hafnium zirconium vanadium nitride (HfZr2VN4) (Cm), +1.5% uniaxial strain along [100], other dimensions held by HISS => net spin moment 0.00 μB per atom
nickel zinc antimonide (Ni9ZnSb2) (P4/mmm) by WC => net spin moment 0.02 μB per atom
MoAu5 intermetallic (P2/m) by HISS => net spin moment 0.00 μB per atom
Hg3Mn3S4Te2 (P3m1), on the lattice of Zn3Hg3S4Te2 by optPBE-vdW => net spin moment 1.23 μB per atom
Fe3Pt2Pd (P4/mmm), spins parallel by DFT (PBEsol) => net spin moment 1.60 μB per atom
magnesium vanadium bromide (MgVBr6) (R-3) by DFT (PBEsol) => net spin moment 0.12 μB per atom
NiAg2Cu4 intermetallic (R3m) by DFT (PBEsol) => net spin moment 0.00 μB per atom
V2Pd3Pt3 intermetallic (Fmmm) by OFR2 => net spin moment 0.31 μB per atom
Fe2Pt2Ni3 intermetallic (Cmmm), +0.5% uniaxial strain along [100] by BEEF-vdW => net spin moment 1.14 μB per atom
Co2Pd2Fe3 intermetallic (I4mm) by HSE06 hybrid DFT => net spin moment 1.99 μB per atom
IrCu intermetallic (Pm-3m) by DFT (PBEsol) => net spin moment 0.30 μB per atom
magnesium lanthanum iron oxide (MgLa2FeO6) (C2/m), at 4 GPa by r2SCAN meta-GGA => net spin moment 0.20 μB per atom
inverse Heusler Mn2CoGe (F-43m), -2.25% biaxial strain in the (001) plane, other dimensions held by r2SCAN meta-GGA (remark: doubtful: the run may have ended in a false, metastable or unconverged electronic or spin state) => net spin moment 2.15 μB per atom; vs experiment: unstrained Mn2CoGe (F-43m): saturation moment per atom = 0.7475 μB (polycrystal, 5 K, SQUID)
hafnium titanium vanadium oxide (Hf2TiVO8) (Pmm2), at 4.5 GPa by r2SCAN meta-GGA => net spin moment 0.08 μB per atom
Mn2CoPt intermetallic (P4/mmm) by DFT (PBEsol) => net spin moment 2.19 μB per atom
Fe6Cu3PdRu2 intermetallic (P4/mmm), on the lattice of Fe6Cu3PdNi2 by r2SCAN meta-GGA => net spin moment 1.35 μB per atom
Eu2Zn7Al intermetallic (P-4m2), +2% uniaxial strain along [110] by HSE06 hybrid DFT => net spin moment 1.45 μB per atom
Cr2TaNbC4 (Cmmm) by r2SCAN meta-GGA => net spin moment 0.62 μB per atom
NiPbC2O6 (R-3m), at 7.5 GPa by HSE06 hybrid DFT => net spin moment 0.20 μB per atom
Hf2MoSe6 (C2/m) by SOGGA => net spin moment 0.16 μB per atom
lithium iron phosphide (Li4FeP2) (Immm) by r2SCAN meta-GGA => net spin moment 0.49 μB per atom
Mn3Pt intermetallic (Pm-3n), spins up-up-down by TM => net spin moment 0.37 μB per atom
NiOF3 (C2/m), -0.8% uniaxial strain along [010] by HSE06 hybrid DFT (remark: doubtful: the run may have ended in a false, metastable or unconverged electronic or spin state) => net spin moment 0.40 μB per atom
CoAu2In2 intermetallic (P-3m1) by r2SCAN meta-GGA => net spin moment 0.41 μB per atom